{"formula": "PbSeBr6", "sg": "R-3", "xc": "r2SCAN+rVV10", "volume per atom [Å³ per atom]": 31.1}
{"formula": "Nb₂Si₃V₃", "sg": "Ibam", "xc": "DFT-r2SCAN", "volume per atom [Å³ per atom]": 14.2}
{"formula": "Br₆CdTh", "sg": "P3̄1c", "xc": "r2SCAN+rVV10", "volume per atom [Å³ per atom]": 33.8}
{"formula": "AsBeNi₄", "sg": "P4/nmm", "xc": "DFT-r2SCAN", "volume per atom [Å³ per atom]": 10.4}
{"formula": "Li3AlSiO5", "sg": "P21", "xc": "r2SCAN+D4", "volume per atom [Å³ per atom]": 9.8, "experiment": "Li3AlSiO5 (Pna21): volume 9.91 Å³/atom (296 K, diffraction)"}
{"formula": "CaFe₂Li₂O₁₀Zn₅", "sg": "P1", "xc": "DFT-r2SCAN", "volume per atom [Å³ per atom]": 11.9}
{"formula": "Be₂Fe₇", "sg": "R3̄", "xc": "DFT-r2SCAN", "volume per atom [Å³ per atom]": 10.8}
{"formula": "BeH₄Mg", "sg": "I4̄", "xc": "DFT-r2SCAN", "volume per atom [Å³ per atom]": 11.0}
{"formula": "Br₁₂Cs₄Ge₃", "sg": "R3̄m", "xc": "r2SCAN+rVV10", "volume per atom [Å³ per atom]": 33.7}
{"formula": "Ag₃F₇Mn₂", "sg": "Amm2", "xc": "r2SCAN+U", "volume per atom [Å³ per atom]": 14.2}
{"formula": "AgBr₂Cu", "sg": "P4̄2m", "xc": "r2SCAN+rVV10", "volume per atom [Å³ per atom]": 23.8}
{"formula": "Ba₅Co₂O₁₀", "sg": "I422", "xc": "r2SCAN+U", "volume per atom [Å³ per atom]": 18.8}